La$_{2}$Pt$_{4}$In$_{5}$ intermetallic (Fmmm, orthorhombic) by r2SCAN -> average volume per atom 23 Å3/atom
Rb$_{2}$GeOSe$_{2}$ (C2/m, monoclinic) by r²SCAN+rVV10 -> average volume per atom 30 Å3/atom
Au5Si2Bi2 (P-1) by r2SCAN -> average volume per atom 22 Å3/atom
Gd10S19 (P42/n) by r2SCAN -> average volume per atom 21 Å3/atom
Fe$_{2}$IrSi (iron iridium silicide) (Immm, orthorhombic) by r2SCAN -> average volume per atom 12 Å3/atom
HfNiPdPt (Pmmm) by r2SCAN -> average volume per atom 15 Å3/atom
Zr6CCl14 (Cmce) by r2SCAN -> average volume per atom 25 Å3/atom; vs lab value: volume 24.31 Å³/atom (diffraction)
Ta2VS6 (Cm) by r²SCAN+rVV10 -> average volume per atom 19 Å3/atom